Crystal & Symmetry & Method & Volume per atom [Å^3/atom] & experimental value \\
\hline
monoclinic TiO$_{2}$ & P2$_{1}$/m & r2SCAN meta-GGA & 9.8 & TiO2 (P42/mnm): volume 10.41 Å³/atom (diffraction) \\
In4Se3 & Pnnm & HSE06 hybrid DFT & 28.9 & - \\